* CaLaPdAu [Amm2]: PBEsol density of states N(E) averaged over approximately E_F ± 0.2 eV 0.654 states/eV per atom, average electron speed at the Fermi level 4.299 10⁵ m/s, VRH shear modulus G 22.54 GPa, isotropic Young's modulus in the Voigt–Reuss–Hill (VRH) scheme 60.58 GPa, Drude plasma energy ħω_p averaged over directions 3.961 eV, mean ρ_0 × λ over crystal directions 15.82 10⁻¹⁶ Ω m²
* AlB2-type CrB2 [P6/mmm]: r²SCAN V/N 7.8 A^3/atom; vs measured: volume = 7.82 Å³/atom (diffraction)
* Al5P2As2Sb [Imm2]: PBEsol speed of sound (longitudinal, polycrystalline) 6.069 km/s, S-wave velocity of the polycrystalline material 3.400 km/s, elastic Debye temperature θ_D 396.5 K
* Mn3CrRu4 [Im-3m]: PET-OMat-S (machine-learned potential) (remark: without LO-TO splitting) top zone-centre optical mode 270 cm-1